the learned potential PET-MAD, at its own relaxed structure and not DFT's predicts that CaNbBi [P4/nmm] has a V$_0$ (MLIP-relaxed structure) of 25.54 Å³/atom, a MLIP formation energy (MLIP-relaxed structures) of -0.374 eV atom⁻¹ and a formation energy with respect to competing phases, with relaxations and energies from the same ML interatomic potential of 255 meV atom⁻¹.
the learned potential PET-MAD, at its own relaxed structure and not DFT's predicts that Li$_2$CuTaSe$_4$ [I222] has a V$_0$ (MLIP-relaxed structure) of 24.72 Å³/atom, a MLIP formation energy (MLIP-relaxed structures) of -0.952 eV atom⁻¹ and a formation energy with respect to competing phases, with relaxations and energies from the same ML interatomic potential of 33 meV atom⁻¹.
the learned potential PET-OMATPES, at its own relaxed structure and not DFT's predicts that MnAsO$_4$ [I4$_1$md] has a V$_0$ (MLIP-relaxed structure) of 9.65 Å³/atom, a MLIP formation energy (MLIP-relaxed structures) of -1.599 eV atom⁻¹ and a formation energy with respect to competing phases, with relaxations and energies from the same ML interatomic potential of 62 meV atom⁻¹. When MnAsO4 (P21/c) is measured, the volume is 11.89 Å³/atom (293 K, diffraction).
the learned potential PET-MAD, at its own relaxed structure and not DFT's predicts that BaPb$_3$O$_6$ [P4mm] has a V$_0$ (MLIP-relaxed structure) of 15.87 Å³/atom, a MLIP formation energy (MLIP-relaxed structures) of -1.437 eV atom⁻¹ and a formation energy with respect to competing phases, with relaxations and energies from the same ML interatomic potential of 86 meV atom⁻¹.